Calculated properties

r2SCAN gives Li2IrIn (space group F-43m) a volume per atom of 15.4 Å3/atom. As measured, Li2IrIn (Fm-3m) has a volume of 17.01 Å³/atom (diffraction).
r2SCAN+rVV10 predicts that Pd3Te4 (space group C2/m) has a volume per atom of 23.2 Å3/atom.
r2SCAN+rVV10 predicts that monoclinic AgSbS2 (space group C2/c) has a volume per atom of 23.2 Å3/atom. As measured, it has a volume of 23.17 Å³/atom (diffraction).
r2SCAN+rVV10 gives orthorhombic silver gallium telluride Ag2GaTe3 (space group Imm2) a volume per atom of 30.1 Å3/atom.
r2SCAN gives rhombohedral thallium yttrium sulfide TlYS2 (space group R-3m) a volume per atom of 26.2 Å3/atom.
r2SCAN gives triclinic magnesium vanadium oxide Mg8V5O16 (space group P1) a volume per atom of 10.1 Å3/atom.
HSE06+D3 predicts that SrWN3 (space group P1) has a volume per atom of 13.8 Å3/atom.
r2SCAN predicts that Fe4CoAl5 (space group P4/mmm) (no spin) has a volume per atom of 11.4 Å3/atom.
r2SCAN+rVV10 gives monoclinic tin selenide SnSe2 (space group P2_1/c) a volume per atom of 33.3 Å3/atom. Measurements on SnSe2 (P-3m1) find a volume of 25.74 Å³/atom (diffraction).
optB86b-vdW gives orthorhombic platinum antimonide Pt3Sb2 (space group Ibam) a volume per atom of 19.4 Å3/atom.
r2SCAN predicts that Th2Cu2Sn (space group Cmmm) has a volume per atom of 22.9 Å3/atom.
r2SCAN+rVV10 gives orthorhombic Nd3Mg4In4 intermetallic (space group Immm) a volume per atom of 25.9 Å3/atom.